Computed values

When Ni3PtFe3Mn (space group Imm2, #44) (+1% isotropic strain within the (001) plane) is calculated with vdW-DF2, the net moment is 1.7 μB per atom.

When PdFeS2 (space group P-6m2, #187) is calculated with r2SCAN+rVV10, the net moment is 0.6 μB per atom.

We ran r2SCAN on FeAg3 (space group Pm-3m) (remark: not the ground state; doubtful: the run may have ended in a false, metastable or unconverged electronic or spin state) and found that its net moment is 0.8 μB per atom.

We ran r2SCAN+rVV10 on Pb3Co2 (space group P-3m1, #164) and found that its net moment is 0.5 μB per atom.

We ran PBEsol+U on MnCuCs2I5Cl (space group Fmm2, #42) (120° spin spiral) and found that its net moment is 0.0 μB per atom.

When orthorhombic MnCoSi (space group Pnma) (+2% biaxial strain in the (001) plane) is calculated with AM05, the net moment is 1.1 μB per atom.

When Pt2Ni3Co5 (space group Amm2, #38) (strained +4.5% in shear between [010] and [001]) is calculated with HSEsol, the net moment is 1.3 μB per atom.

When Ni2Co9Fe (space group P3m1, #156) is calculated with PBEsol, the net moment is 1.5 μB per atom.

When Sn3Gd (space group P4/mmm, #123) (uniaxial strain ε = -0.5% along [110]) is calculated with HSE06, the net moment is 0.0 μB per atom.

When SrCaNi4F12 (space group C2/m) (+2% biaxial strain in the (001) plane) is calculated with r2SCAN, the net moment is 0.4 μB per atom.

We ran LDA on Fe2MnMgN (space group P4/mmm, #123) and found that its net moment is 0.8 μB per atom.

When Rh2VMg (space group Fm-3m, #225) is calculated with BLYP, the net moment is 0.2 μB per atom.

When Fe3CaO4 (space group Pm-3m, #221) (ferromagnetic alignment) is calculated with HSE06, the net moment is 1.5 μB per atom.

When Cu2LaO4 (space group I41/a, #88) is calculated with PBEsol, the net moment is 0.1 μB per atom.

We ran PBEsol on Fe7Co (space group Fm-3m, #225) (lattice parameters set to CoCu7 values) (remark: doubtful) and found that its net moment is 1.5 μB per atom.

When PtNp (space group Cmcm, #63) (+1% isotropic strain within the (001) plane) is calculated with PBEsol, the net moment is 2.0 μB per atom.

When NiCo3Ru3 (space group I4mm, #107) (-4.5% isotropic strain within the (001) plane) is calculated with r2SCAN, the net moment is 1.1 μB per atom.

We ran HSE06 on pyrochlore V2Lu2O7 (space group Fd-3m, #227) and found that its net moment is 0.2 μB per atom. In the lab, it shows a net moment of 0.176 μB/atom (at 5 K, by magnetisation measurements, on a polycrystal).

When InCoTiTa (space group P4mm, #99) (lattice parameters set to HfTiCoIn values) is calculated with PBEsol, the net moment is 0.3 μB per atom.

When V2TiHf2Se10 (space group P-3m1, #164) is calculated with PBEsol+SOC, the net moment is 0.1 μB per atom.

We ran r2SCAN on CrFrS2 (space group R-3m, #166) (UUDD spin arrangement) and found that its net moment is 0.0 μB per atom.

We ran LDA on Mn4TaTi (space group F-43m, #216) and found that its net moment is 0.3 μB per atom.

We ran PBEsol on Sn2Fe3 (space group R-3m, #166) (+3% isotropic strain within the (0001) plane) and found that its net moment is 1.2 μB per atom. Experimentally, unstrained Sn2Fe3 (R-3m) has a net moment of 1.18 μB/atom (roughly, at 5 K).

We ran vdW-DF-cx on IrFe4Ti (space group F-43m, #216) (uniaxially strained by +2.4% along [001], zero transverse strain) and found that its net moment is 1.2 μB per atom.

We ran TASK on Co3Ru4W (space group Cmm2, #35) (1.5 GPa) and found that its net moment is 0.5 μB per atom.

We ran r2SCAN on HgZn3MnZr (space group R3m, #160) and found that its net moment is 0.3 μB per atom.

We ran N12 on Pt5Co (space group Cmmm, #65) and found that its net moment is 0.6 μB per atom.

When Cu2Ag2O3 (space group I41/amd, #141) (6 GPa) is calculated with PBEsol (remark: doubtful), the net moment is 0.1 μB per atom.

When Cu3CrLa2P4 (space group P-4m2, #115) (lattice parameters set to La2CrIr3P4 values) is calculated with rMGGAC, the net moment is 0.5 μB per atom.

We ran OFR2 on Mn2RuSn (space group F-43m) (spins up-up-down-down) and found that its net moment is 0.0 μB per atom.

We ran LDA on PbTi3O (space group Pm-3m, #221) and found that its net moment is 0.3 μB per atom.

When WMnFeZn (space group F-43m) is calculated with OFR2, the net moment is 0.2 μB per atom.